With PET-MAD-S 1.6 (machine-learned potential), we obtain for In5Cu (space group P-3m1, #164) a volume per atom of 23.2 Å3/atom.
With DFT (PBEsol), we obtain for NbMo3 (space group Immm) (at 8 GPa) a minimum optical phonon frequency ω_min at the Γ point (imaginary modes negative) of 187.6 cm^-1.
With DFT (PBEsol), we obtain for CdPtSn (space group F-43m, #216) a ΔHf of -0.41 eV per atom.
Calculations on MgZn2Cl6 (space group C2/m) (on the lattice of MgCd2Cl6) with PET-OMat-S+D3(BJ) (machine-learned potential) yield a minimum optical phonon frequency ω_min at the Γ point (imaginary modes negative) of 48.52 cm^-1.
With HSE06 hybrid DFT, we obtain for SrCu2 (space group Fd-3m, #227) (lattice fixed to that of SrPt2) a density of states within about 0.2 eV of the Fermi energy of 0.397 states/eV per atom.
Calculations on WTiAl10 (space group P312) with r2SCAN meta-GGA yield a volume per atom of 15.5 Å3/atom.
With r2SCAN+D3(BJ)-ATM, we obtain for MgZnCuInS4 (space group I-4, #82) a ΔHf of -1.02 eV per atom.
Calculations on YPdAs (space group Pnma) with DFT (PBEsol) yield a bulk modulus B0 of 122 GPa.
With DFT (PBEsol), we obtain for Mn6GaSn2Si3 (space group Cmmm, #65) a ΔHf of -0.09 eV per atom.
Calculations on MnP-type PtGe (space group Pnma) (+0.75% biaxial strain in the (100) plane) with DFT-LDA yield a density of states within about 0.2 eV of the Fermi energy of 0.273 states/eV per atom.
Calculations on CaTi2Cu3 (space group P4/mmm) with DFT (PBEsol) (remark: without LO-TO splitting) yield a top zone-centre optical mode of 226 cm^-1.
Calculations on CaAu2AgZn2 (space group P-3m1, #164) (-1% isotropic strain within the (0001) plane) with HSE06 hybrid DFT yield a density of states within about 0.2 eV of the Fermi energy of 0.316 states/eV per atom and an average in-plane stress (σxx + σyy)/2 (tensile > 0) of -1.695 GPa.
With TASK, we obtain for half-Heusler TaCoSn a CBM effective mass of 1.15 m_e.
Calculations on Zn2Cd3SSe4 (space group Imm2, #44) (+1.5% equibiaxial strain in (001), other strain components zero) with M06 (remark: doubtful: the k-mesh, or the interpolation on it, may be too coarse) yield a calculated energy gap of 2.10 eV.
When ZrS (P4/nmm) is measured, the volume is 19.88 Å³/atom (diffraction). Calculations on WC-type ZrS (space group P-6m2) with TM yield a volume per atom of 17.6 Å3/atom.
With rVV10, we obtain for TiNBr (space group R-3m) (-2% uniaxial strain along [11-20]) a strain energy per atom of 2.716 meV atom⁻¹ and a uniaxial stress σ (positive in tension) of -2.660 GPa.
Calculations on CaLa2Ir (space group R3m, #160) with PET-OMat-S (machine-learned potential) yield a c44 of 8.78 GPa, a Hill-averaged Poisson ratio of 0.309, an isotropic aggregate VP of 2.570 km s⁻¹, a vt (polycrystal) of 1.351 km s⁻¹ and a Debye temperature derived from elastic moduli of 134.4 K.
With r2SCAN meta-GGA, we obtain for Ba3SSe2 (space group Immm, #71) a volume per atom of 35.5 Å3/atom.
Calculations on ScInSe2 (space group R-3m, #166) with r2SCAN meta-GGA (remark: doubtful) yield a CBM effective mass of 0.74 m_e.
With HSE06 hybrid DFT, we obtain for ScZrZnCd (space group I4/mmm) (on the lattice of YZrZnCd) a calculated energy gap of 0.00 eV.
With HSE06 hybrid DFT, we obtain for CaZnGa2 (space group Cmcm, #63) a density of states within about 0.2 eV of the Fermi energy of 0.270 states/eV per atom.
With WC, we obtain for CrB-type HfAl (space group Cmcm, #63) a density of states within about 0.2 eV of the Fermi energy of 0.576 states/eV per atom and an average electron speed at the Fermi level of 4.672 10⁵ m/s.
Calculations on Heusler TiFe2Al with DFT (PBEsol) yield a density of states within about 0.2 eV of the Fermi energy of 0.879 states/eV per atom, an average electron speed at the Fermi level of 2.166 10⁵ m/s, a spin polarization around the Fermi energy of -76.35 % and a largest single-site spin moment (m_max) of 0.594 Bohr magnetons.
Calculations on Ga2BiSbS8 (space group Cmmm, #65) with r2SCAN meta-GGA yield a crystal density of 4.477 g/cm³, a ⟨dNN⟩ of 2.454 angstrom, an a-axis lattice constant of 8.304 angstrom, a cell parameter along the b axis of 8.714 angstrom, a c of 7.449 angstrom and a mean distance d_avg of the 3 nearest atoms from the S site of 2.527 angstrom.